Computed values

crystal  space group  system  functional  result  experiment
MnTi2HfO6  R3  -  PET-OMat-S (machine-learned potential)  elastic constant C44 63.52 GPa; Poisson's ratio (Hill average) 0.334; longitudinal speed of sound in a polycrystal 6.480 km/s; transverse speed of sound in a polycrystal 3.237 km/s; elastic Debye temperature 479.2 K  -
Pm  Fm-3m  -  r²SCAN  elastic constant C44 27.48 GPa; Poisson's ratio (Hill average) 0.278; longitudinal speed of sound in a polycrystal 2.911 km/s; transverse speed of sound in a polycrystal 1.614 km/s; elastic Debye temperature 164.4 K  -
PtSSe  P3m1  -  PBE+D3(BJ)  elastic constant C44 18.60 GPa  -
CuInSn2  P-6m2  -  MACE-MPA-0 (machine-learned potential)  elastic constant C44 17.39 GPa; Poisson's ratio (Hill average) 0.386; longitudinal speed of sound in a polycrystal 3.007 km/s; transverse speed of sound in a polycrystal 1.294 km/s; elastic Debye temperature 150.0 K  -
Pd  -  -  AM05  elastic constant C44 81.15 GPa; Poisson's ratio (Hill average) 0.375; longitudinal speed of sound in a polycrystal 4.813 km/s; transverse speed of sound in a polycrystal 2.149 km/s; elastic Debye temperature 295.8 K  C44 71.1 GPa (single crystal), Poisson's ratio 0.39 (fcc, 298 K, annealed), longitudinal speed of sound 4.68 km/s (polycrystal), transverse speed of sound 1.932 km/s (polycrystal, 293 K), Debye temperature 283 K (fcc, 0 K, calorimetric)
B2 RuTi  Pm-3m  -  GGA-PBEsol  elastic constant C44 94.56 GPa; Poisson's ratio (Hill average) 0.286; longitudinal speed of sound in a polycrystal 6.686 km/s; transverse speed of sound in a polycrystal 3.657 km/s; elastic Debye temperature 502.1 K  -
β-N4Si3  -  starting from the P63/m structure  non-SCC DFTB (tight binding)  elastic constant C44 87.17 GPa  C44 108 GPa (single crystal, Brillouin scattering)
stishovite (SiO2)  P42/mnm  -  rigid-ion Morse (force field)  elastic constant C44 129.3 GPa; Poisson's ratio (Hill average) 0.291; longitudinal speed of sound in a polycrystal 11.09 km/s; transverse speed of sound in a polycrystal 6.025 km/s; elastic Debye temperature 986.3 K  C44 252 GPa (stishovite (rutile structure), 298 K), Poisson's ratio 0.217 (stishovite), longitudinal speed of sound 11.9 km/s (stishovite), transverse speed of sound 7.16 km/s (stishovite, 300 K), Debye temperature 1217 K (stishovite, from elastic constants, from room-temperature mean sound velocity)
Ti  Fm-3m  -  SCAN  elastic constant C44 71.06 GPa; Poisson's ratio (Hill average) 0.347; longitudinal speed of sound in a polycrystal 6.256 km/s; transverse speed of sound in a polycrystal 3.029 km/s; elastic Debye temperature 393.1 K  Ti (P63/mmc): Poisson's ratio 0.31 (polycrystal, 298 K), longitudinal speed of sound 6100 m/s, or 6.1 km/s (298 K), transverse speed of sound 3.12 km/s (commercially pure); Ti (α, A3, P63/mmc): Debye temperature 415 K
indium gallium arsenide In2GaAs3  P3m1  -  MACE-MPA-0 (machine-learned potential)  elastic constant C44 19.78 GPa; Poisson's ratio (Hill average) 0.315; Vickers hardness (empirical estimate) 3.342 GPa; longitudinal speed of sound in a polycrystal 3.968 km/s; transverse speed of sound in a polycrystal 2.061 km/s; elastic Debye temperature 226.6 K  -
ordered MgS0.5Te0.5  P3m1  -  PET-MAD-S 1.6+D3(BJ) (machine-learned potential)  elastic constant C44 16.06 GPa; Poisson's ratio (Hill average) 0.326; longitudinal speed of sound in a polycrystal 4.697 km/s; transverse speed of sound in a polycrystal 2.387 km/s; elastic Debye temperature 264.7 K  -
C2HfSi  P-4m2  -  GGA-PBE  elastic constant C44 26.02 GPa; Poisson's ratio (Hill average) 0.380; longitudinal speed of sound in a polycrystal 5.575 km/s; transverse speed of sound in a polycrystal 2.452 km/s; elastic Debye temperature 348.4 K  -
ferroelectric LiTaO3  R3c  -  SevenNet-0 (machine-learned potential)  elastic constant C44 74.83 GPa  C44 94 GPa (trigonal, single crystal, constant electric field)
purple plague (Al2Au)  -  -  GGA-PBEsol  elastic constant C44 53.13 GPa; Drude plasma energy (mean over directions) 7.665 eV; resistivity times mean free path, ρλ (mean over directions) 10.04 10⁻¹⁶ Ω m²; Poisson's ratio (Hill average) 0.338; longitudinal speed of sound in a polycrystal 4.712 km/s; transverse speed of sound in a polycrystal 2.332 km/s  -
zirconium nitride ZrN  Fm-3m  fixed TiN cell  GGA-PBE  elastic constant C44 127.1 GPa  -
PbZrO2I2  P4mm  -  SevenNet-0+D3(BJ) (machine-learned potential)  elastic constant C44 12.22 GPa; Poisson's ratio (Hill average) 0.281  -